DFT results

compound & symmetry & case & experiment & method & remark & result \\
\hline
calcite-type BFeO₃ & R-3c & geometry optimized at the r²SCAN+U level & - & G₀W₀@r2SCAN+U & - & calculated E_g 4.3 eV \\
HoN & Fm-3m & - & a = 4.874 Å (diffraction) & r2SCANh & - & lattice constant a 4.846 angstrom \\
sillenite-type Bi₁₂GeO₂₀ & - & - & - & PBE0 & - & calculated minimum direct band gap 4.74 eV \\
schafarzikite (FeO₄Sb₂) & - & - & - & HSEsol & in its own antiferromagnetic order & magnetic moment per atom 0.0 μB/atom \\
carlinite (STl₂) & - & - & STl2 (R-3): formation enthalpy = -22.7 kcal/mol (298 K) & revPBE+D3 & - & formation energy from the elements -0.4 eV per atom \\
BBi₃O₉Te & P6₃ & at the r²SCAN equilibrium geometry & - & HISS & - & calculated minimum direct band gap 4.72 eV \\
CsCl-type CsI & Pm-3m & - & highest zone-centre phonon = 63.7 cm⁻¹ (give or take 1.7) & r2SCAN+rVV10 & without LO-TO splitting & maximum zone-center phonon frequency (no LO-TO splitting) 66 1/cm \\
Cd₂O₄Sn & Pbam & - & - & rVV10 & - & formation energy from the elements -1.5 eV per atom \\